Computed values

* Cs2Li5P2 [P-3m1]: r²SCAN volume 26.0 Å³/atom
* orthorhombic Li3CuZn2Te3Se [Cmc2_1]: HSE volume 23.2 Å³/atom
* Cs3Sb2I6Br3 [R3m]: r2SCAN+rVV10 volume 41.9 Å³/atom
* monoclinic Hg2GeSe4 [Pc]: r2SCAN+rVV10 volume 26.5 Å³/atom [experiment: Hg2GeSe4 (I-4): volume 25.87 Å³/atom (150 K, diffraction)]